Crystal, Symmetry, Method, Volume [A^3/atom], experiment
zircon-type YPO₄, -, B3LYP, 12.2, volume 11.94 Å³/atom (diffraction)
A15 Nb3Ge, Pm-3n, r2SCAN+D4, 16.9, volume 17.25 Å³/atom (diffraction)
YAG (Y₃Al₅O₁₂), -, HSE06+D3, 10.6, "volume 10.80 Å³/atom (293 K, diffraction)"
half-Heusler ErPdBi, -, revTPSS, 23.9, -